Calculated properties

r2SCAN predicts that a Ca2TmTaO6(100) slab (No. 44) (remark: perhaps lowered by a distortion) has a γ_surf of 0.98 J m⁻².
the Bethe-Salpeter equation for an X-ray absorption spectrum (on r²SCAN's bands) gives CaFe2O4-type BaDy2O4 (remark: at one of O's 4 sites) an O K-edge XANES first-peak cross section (BSE) of 1.98 Mb.
HSE06 predicts that Cd6PdO8 (No. 225) has a computed direct band gap of 1.52 eV.
r2SCAN gives GST124 (No. 166) a r2SCAN λep at 0.05 e⁻/atom doping of 0.80, an ω_log (r2SCAN, electron doping of 0.05 e/atom) of 8.6 meV, a superconducting critical temperature Tc at an electron doping of 0.05 per atom (anisotropic theory, r2SCAN) of 4.8 K and a r2SCAN superconducting transition temperature at a doping of 0.05 electrons per atom of 4.6 K.
r²SCAN+rVV10 gives YAgTe2 (P-421m) a magnetization M of 0.00 μ_B/atom.
r²SCAN+rVV10 gives Sn4SbTe7 (No. 164) a Drude plasma frequency for E ∥ a of 2.73 eV, an ωp (E ∥ b) of 2.73 eV, an ωp,c of 2.08 eV and a highest Drude plasma frequency along any direction of 2.73 eV.
r²SCAN+rVV10 gives In3Se2S2 (No. 12) a Drude plasma frequency for E ∥ a of 1.88 eV, an ωp (E ∥ b) of 4.13 eV, an ωp,c of 4.12 eV and a highest Drude plasma frequency along any direction of 4.13 eV.
As measured, Cs2Sn2O3 (Pnma) has a volume of 26.63 Å³/atom (diffraction). r²SCAN+rVV10 predicts that Cs2Sn2O3 (Pnma) has a volume of 26.2 Å^3/atom.
r2SCAN predicts that Tm3Os (No. 62) has an intrinsic coherence length ξ0 from r²SCAN of 1510 nm, a defect-free London length λL with the r2SCAN functional of 113 nm, an electron–phonon coupling constant times mean square phonon energy in r2SCAN of 43 meV² and a r2SCAN logarithmically averaged phonon energy ħω_log of 8.8 meV.
r2SCAN predicts that lithium zirconium nitride (No. 164) has a static dielectric constant ε0 of 36.1.
r²SCAN+DMFT at 600 K with no U on the anions, paramagnetic, at long wavelengths gives murdochite-type Ni6MnO8 a DMFT refractive index n in the long-wavelength limit of 2.04.
Boltzmann equation in r²SCAN, with Al's mass set to 69.7 predicts that Al2SbP (No. 160) (temperature: 300, mass of: Al, mass: 69.7) has a relative coherence contribution to the lattice thermal conductivity at room temperature (BTE, r2SCAN, one element's mass changed) of 0.21 %, a four-phonon scattering fraction for heat-carrying modes at room temperature from the Boltzmann transport equation with r2SCAN and an altered atomic mass for one element of 11.3 %, a mean free path above which phonons carry half of the heat at room temperature (Boltzmann transport equation, r²SCAN, altered mass for one element) of 249.0 nm, a κL along a at room temperature (BTE, r2SCAN, one element's mass modified) of 29.05 W/m·K, a κl,b (300 K, BTE, r2SCAN, mass substitution on one element) of 29.05 W/m·K and a c-axis lattice thermal conductivity at room temperature from the Boltzmann transport equation in r2SCAN with the atomic mass of one element altered of 25.35 W/m·K.
r2SCAN predicts that Ni6SiAs (No. 63) has a volume of 10.8 Å^3/atom.
r²SCAN+rVV10 gives Ga5As3Te3 (No. 25) a magnetization M of 0.00 μ_B/atom.
PBEsol predicts that Ag2BiCuSe4 (I-4) has a shear modulus of elasticity of 11 GPa and an elastic modulus of 32 GPa.
r²SCAN+U predicts that triclinic copper tungstate has a shear modulus of elasticity of 58 GPa and an elastic modulus of 151 GPa.
r2SCAN predicts that FeCo4 (No. 87) has a volume of 11.1 Å^3/atom.
r2SCAN gives ScTi2N2 (No. 71) a r2SCAN resistivity of a square wire of width 8 nm at room temperature, including any spin-orbit correction of 35.7 μΩ cm, a Drude transport lifetime τtr at room temperature of 11.56 fs, a Ziman resistivity ρe-ph at T = 77 K (r²SCAN plus SOC correction, if any) of 1.37 μΩ cm, a plasma energy ħω_p (r2SCAN) of 3.98 eV, a temperature coefficient of the phonon-limited resistivity at room temperature (r2SCAN, with any spin-orbit correction) of 0.473 % per K and a ρ_max/ρ_min over directions (r2SCAN, SOC-corrected where applicable) of 1.35.
In experiments on Pd7Se2 (P21/c), the volume is 15.45 Å³/atom (diffraction). r²SCAN+rVV10 predicts that Pd7Se2 (No. 14) has a volume of 15.6 Å^3/atom.
r²SCAN's bands fitted to HSE06's (with spin-orbit coupling) predicts that CaSc2Te4 (No. 12) (temperature: 300, bands: hse06, carriers: holes, doping: 19) has an energy gap Eg of the band structure used, at the HSE06+SOC level of 0.82 eV.
r2SCAN gives strontium peroxide (No. 11) (NM calculation) a computed direct band gap of 3.75 eV.
HSE06 predicts that Mg3MoN4 (No. 31) has a volume of 12.7 Å^3/atom.
r²SCANh gives Li7SbO6 (No. 146) a high-frequency relative permittivity of 2.90, a frequency of the softest optical mode at the Brillouin-zone center of 193 1/cm and a highest zone-centre vibrational frequency including the LO shift of 798 1/cm.
r2SCAN gives BaAu4Al4 (I4/m) a volume of 21.1 Å^3/atom.